Calculated properties

Within HSE06@PBE, MgBa$_3$P$_2$O (P4/mmm) is found to have a calculated band gap of 1.14 eV.

Bi4SSeTe4 (C2/m) (at 6 GPa) was studied in PET-MAD-S 1.6+D3(BJ) (machine-learned potential), where its volume equals 28.3 Å³ per atom.

SnPbNa$_2$O$_4$ (P$\bar{6}$m2) was studied in PBE, where its volume equals 16.6 Å³ per atom.

Within PET-MAD-S 1.6 (machine-learned potential), ZrHf3Si4 (Pmmm) is found to have a volume of 17.8 Å³ per atom.

Within PBEsol, ordered W$_{0.125}$Mo$_{0.875}$N (P$\bar{6}$m2) (-1% [1$\bar{1}$00] uniaxial strain) is found to have an energy relative to the unstrained cell of 1.781 meV/atom and a uniaxial stress, positive in tension of -5.731 GPa.

Within PBEsol, In$_4$GeO$_8$ (C2/m) (remark: doubtful) is found to have a hole mass (harmonic mean over directions) of 4.687 m_e.

Within PBEsol, FeSi (Fm$\bar{3}$m) (remark: not the ground state) is found to have a density of states within about 0.2 eV of the Fermi level of 1.394 states/eV per atom, a mean Fermi velocity of 2.547 10⁵ m/s, a spin polarisation near the Fermi level of -60.69 %, a largest spin moment on one atom of 1.201 μB and an energy relative to the P213 structure of 839.2 meV/atom.

PtTaS$_4$ (P2/m) (at 1 GPa) was studied in r²SCAN+rVV10, where its density of states within about 0.2 eV of the Fermi level equals 0.547 states/eV per atom.

Within HSE06@PBE, PbBiO2Cl (Cmcm) (-3% biaxial strain in the (100) plane) is found to have a calculated band gap of 2.77 eV. When PbBiO2Cl (Cmcm) is measured, the optical gap is 2.45 eV (at an unstated temperature, by diffuse reflectance, on a powder).

ordered ZnS$_{0.75}$Te$_{0.25}$ (P3m1) was studied in PET-MAD-S 1.6 (machine-learned potential), where its shear modulus (Hill average) equals 30.87 GPa, its Young's modulus (Hill average) equals 80.10 GPa, its elastic constant C11 equals 107.7 GPa, its elastic constant C12 equals 47.57 GPa, its elastic constant C13 equals 38.01 GPa and its elastic constant C33 equals 130.4 GPa.

B$_4$N$_3$P (Cm) (-1.5% (001) biaxial strain) was studied in PBE, where its mean electron mass equals 0.43 electron masses.

ScLi$_2$SbS$_4$ (C2/m) was studied in r2SCAN, where its mean distance from the Sb site to its 6 nearest neighbours equals 2.712 Å.

Within PBEsol, a sheet of Y3Se4 is found to have a density of states within about 0.2 eV of the Fermi level of 0.265 states/eV per atom.

Cu$_2$AgGe (Pm) (uniaxially strained by -4.5% along [010], zero transverse strain) was studied in PBE, where its density of states within about 0.2 eV of the Fermi level equals 0.276 states/eV per atom and its uniaxial stress, positive in tension equals -8.011 GPa.

Within PBE, TiPbN$_2$ (R$\bar{3}$m) (at 15 GPa) is found to have a density of states within about 0.2 eV of the Fermi level of 0.135 states/eV per atom.

Within PET-MAD-S 1.6 (machine-learned potential), Ga$_5$In$_2$As$_7$ (P1) (-1.2% (100) biaxial strain) is found to have an energy relative to the unstrained cell of 2.488 meV/atom and a mean in-plane stress, positive in tension of -1.444 GPa.

ZnAgBe$_4$ (F$\bar{4}$3m) was studied in PBE, where its calculated band gap equals 0.00 eV.

CuPt-ordered GaAlAs2 (R3m) (+1.5% uniaxial strain along [0001]) was studied in PBEsol, where its mean transverse strain equals -0.298 %.

TaLaBa$_2$O$_6$ (C2/m) (-2% (001) biaxial strain) was studied in RPBE, where its mean electron mass equals 0.77 electron masses.

Within PBEsol, AlNbO4 (P-4m2) (remark: without LO-TO splitting) is found to have a top optical phonon of 736 cm⁻¹.

GaPSe$_4$ (I$\bar{4}$) (-1.2% (001) biaxial strain) was studied in PBE, where its lattice constant a equals 5.900 Å, its lattice constant c equals 9.497 Å, its density equals 4.185 g/cm³, its mean distance to the nearest neighbour equals 2.277 Å, its shortest distance from Se to its first shell of neighbours equals 2.240 Å and its longest distance from Se to its first shell of neighbours equals 2.462 Å.

Within PBE, VTa$_3$O$_{10}$ (Pm) (-1% [010] uniaxial strain) is found to have a volume of 13.7 Å³ per atom.

PdIrFe$_2$ (P4/mmm) (-0.8% (001) biaxial strain) was studied in RPBE, where its calculated band gap equals 0.00 eV.

Within r2SCAN, ordered AlTe$_{0.5}$S$_{0.5}$ (Fmmm) is found to have a lattice constant a of 6.260 Å, a lattice constant b of 11.21 Å, a lattice constant c of 11.74 Å, a density of 3.446 g/cm³, a mean distance to the nearest neighbour of 2.566 Å and a shortest distance from S to its first shell of neighbours of 2.252 Å.

MgBa$_2$F$_6$ (P$\bar{3}$m1) was studied in PBE, where its hole mass (harmonic mean over directions) equals 6.872 m_e.

BiCsF$_4$ (R$\bar{3}$m) was studied in PBEsol (remark: doubtful), where its mean electron mass equals 1.22 electron masses.

Al2PAs (R3m) was studied in PBEsol, where its mean electron mass equals 0.32 electron masses.

Within MACE-MPA-0 (machine-learned potential), NbHfZrN$_3$ (Imm2) is found to have an energy of formation of -1.52 eV per atom.

Within SevenNet-l3i5 (machine-learned potential), NaHZnP$_2$O$_7$ (P$\bar{1}$) (-3% [100] uniaxial strain) is found to have an energy relative to the unstrained cell of 2.148 meV/atom and a uniaxial stress, positive in tension of -2.068 GPa.

Within PBE, InAlAsN (Pmm2) (+1.5% biaxial strain in the (001) plane) is found to have a longest distance from Al to its first shell of neighbours of 1.913 Å and a strain normal to the (001) plane of -1.573 %.

Within HSE06@PBE, AlBNP (P$\bar{6}$m2) (fixed GaBNP cell) is found to have a calculated band gap of 1.32 eV.

Within PET-OMat-S (machine-learned potential), Pb2ZrNbO6 (P4/mmm) (+3.6% shear strain between [110] and [001]) (remark: doubtful: the cells may differ in a second way, such as a distortion that only some of them made, so their differences needn't come from the stated change) is found to have an energy relative to the unstrained cell of 2.697 meV/atom and a shear stress of 2.025 GPa.